1. triclinic ZnIn4Ga5 (#1), Li at the Ga position (site 1 of 5), 1 in 15: PBEsol ΔE_sub -0.46 eV
2. monoclinic SnGePbSi5 (#8), neutral Sn antisite on the Si site (site 3 of 3), 32-atom cell: r2SCAN average outward displacement of the defect's nearest neighbors 0.179 Å, largest atomic shift in the host crystal 0.182 Å
3. tetragonal TiHfNbC3 (#107): PET-OMAD-S (machine-learned potential) lowest zone-center optical phonon frequency (negative if imaginary) 150.2 cm⁻¹
4. orthorhombic MoCoP (#62), (100) surface plane, 8.6 Å film: HISS calculated band gap 0.00 eV
5. cubic La6In2N (#225): HSE06 (remark: doubtful: it includes the strain energy of another functional's geometry) E_form -0.65 eV per atom
6. KAgF6 (R-3m), (11-20) surface, 7.7 Å film: HSE06 electron affinity (EA) 7.73 eV
7. PtPd3Al3Ge (R3), neutral O interstitial, 32-atom cell, from the pure elements: HSE06 (remark: doubtful: it includes the strain energy of another functional's geometry) formation energy -0.79 eV
8. tetragonal RbMgBi (#129), Se at the Bi position, 1 in 8: r2SCAN cell parameter a 4.967 Å, lattice parameter c 8.777 Å, average nearest-neighbor distance at the 4-coordinate dopant site 2.818 Å, relative variation of the volume per atom 0.238 %
9. hexagonal TaNbInC (#187): HISS DOS within ~0.2 eV of EF 0.330 states/eV per atom
10. SnZrNb2S8 (P3m1), neutral S-on-Sn antisite, 48-atom cell: r²SCAN+D3(BJ)-ATM DOS within ~0.4 eV of EF 0.347 states/eV per atom
11. InAl3P4 (P-4m2), Sn substituting for In, 1 in 4: LDA calculated widest gap in the density of states around EF 1.409 eV, calculated ε(lowest unoccupied) − ε(highest occupied) 0.000 eV
12. monoclinic LaY5Bi6 (#12): HSE06 calculated band gap 0.00 eV
13. orthorhombic Mg3NiO4 (#65): OFR2 magnetization M 0.25 μ_B/atom
14. hexagonal Sc3Cu3SiGe2 (#189), (10-10) surface plane, 5.6 Å film: r2SCAN DOS within ~0.2 eV of EF 0.420 states/eV per atom
15. orthorhombic OsGa2 (#70): HISS+SOC calculated widest gap in the density of states around EF 1.482 eV, calculated ε(lowest unoccupied) − ε(highest occupied) 1.482 eV
16. Ti (C2/m), Ta substituting for Ti (site 1 of 2), 1 in 36: r2SCAN DOS within ~0.4 eV of EF 1.262 states/eV per atom
17. Mg2SiO4 (Fddd), (001) surface, 13.5 Å film: HISS calculated band gap 6.06 eV [experiment: bulk Mg2SiO4 (forsterite, Pnma): band gap 8.8 eV (298 K, approximate value)]
18. AuPb3 (I-42m), (100) surface, 9.0 Å film: r2SCAN calculated band gap 0.00 eV [experiment: bulk AuPb3 (I-42m): band gap 0 eV (a metal, no gap)]
19. CdHg4S2Se3 (Imm2): HSE06 (remark: doubtful: it includes the strain energy of another functional's geometry) E_form -0.37 eV per atom
20. hexagonal Mg14InBi (#187), neutral vacancy on the Mg sublattice (next to 1 Bi, 1 In and 10 Mg), 48-atom cell: HSE06 (remark: doubtful) DOS within ~0.4 eV of EF 0.344 states/eV per atom
21. tetragonal CuTiGe (#139): LDA DOS within ~0.4 eV of EF 0.435 states/eV per atom
22. LuYO4, (010)-oriented film, about 7 Å thick (on the ordered crystal's own axes), with La for the outermost Lu: PBEsol ionisation energy 3.93 eV
23. Ag8Ge, (100)-oriented film, about 9 Å thick, with Zn for the outermost Ag: r2SCAN DOS within ~0.2 eV of EF 0.232 states/eV per atom
24. rhombohedral Au5Sn (#155), Ta at the Au position (next to 10 Au and 2 Sn), 1 in 20: BEEF-vdW DOS within ~0.4 eV of EF 0.357 states/eV per atom
25. tetragonal Hf3RuPd2 (#123), (110) surface plane, 6.8 Å film: LDA (remark: doubtful: it includes the strain energy of another functional's geometry) specific surface energy 2.11 J m⁻²
26. orthorhombic In3Ga3PSb5 (#25): rev-vdW-DF2 DOS within ~0.4 eV of EF 0.066 states/eV per atom
27. hexagonal ZrNb3N4 (#187): PBEsol DOS within ~0.4 eV of EF 0.263 states/eV per atom
28. hexagonal Co5Cu (#187): PBEsol E_form 0.04 eV per atom
29. LiBaAlF6 (P312): PBEsol conduction-band effective mass 0.57 mₑ
30. tetragonal CrBr2 (#136): r²SCAN+rVV10 atomic volume 27.0 Å³ per atom
31. tetragonal ordered Cs0.5Rb0.5Br0.5I0.5 (#123): PBEsol cell parameter a 5.204 Å, lattice parameter c 7.215 Å
32. hexagonal Sr3Ca2Al5Sn (#187), Cd at the Ca position, 16.7% Cd: MS1 DOS within ~0.4 eV of EF 0.419 states/eV per atom